Simulation summary

| Compound | Symmetry | Functional | Remark | Result | observed |
|---|---|---|---|---|---|
| Si$_{3}$O$_{3}$N$_{2}$ | No. 9 | DFT-HSE06 | - | calculated least direct gap 6.58 eV | - |
| Rb$_{3}$CuZn$_{2}$Mo$_{4}$O$_{16}$ | No. 122 | DFT-HSE06 | - | calculated least direct gap 3.28 eV | - |
| ZnBeSe$_{2}$ | No. 33 | DFT-HSE06 | - | calculated least direct gap 3.64 eV; calculated band gap with spin-orbit coupling 3.50 eV | - |
| ErCuW2O8 | P2/c | DFT-HSE06 | 4f levels left out | calculated least direct gap 2.28 eV | - |
| alpha-cristobalite germanium dioxide | - | DFT-HSE06 | - | calculated least direct gap 5.50 eV; calculated band gap with spin-orbit coupling 5.50 eV; density 3.71 g/cm³; energy above competing phases 15 meV/atom | GeO2 (phase not stated): density 4.228 g/cm³ (given as specific gravity); GeO2 (rutile, P42/mnm): band gap 4.6 eV, band gap 4.6 eV (single crystal, spectroscopic ellipsometry) |
| PbTiSnO$_{6}$ | No. 102 | DFT-HSE06 | - | calculated least direct gap 2.99 eV | - |
| Ba3ScHfZrO8F | Amm2 | DFT-HSE06 | - | calculated least direct gap 5.11 eV; density 6.64 g/cm³; energy above competing phases 24 meV/atom | - |
| AlTeBr7 | Pc | r²SCAN+rVV10 | - | calculated least direct gap 2.95 eV | - |
| ZnBeS$_{2}$ | No. 92 | DFT-HSE06 | - | calculated least direct gap 4.58 eV | - |
| BeRh2O4 | Pnma | r²SCANh | - | calculated least direct gap 2.42 eV; density 6.91 g/cm³; energy above competing phases -33 meV/atom | - |
| Sr$_{2}$SnSe$_{3}$ | No. 12 | DFT-HSE06 | - | calculated least direct gap 2.42 eV; calculated band gap with spin-orbit coupling 2.37 eV | - |
| Mg3AsN | P63/mmc | DFT-HSE06 | - | calculated least direct gap 1.88 eV; calculated band gap with spin-orbit coupling 1.81 eV | - |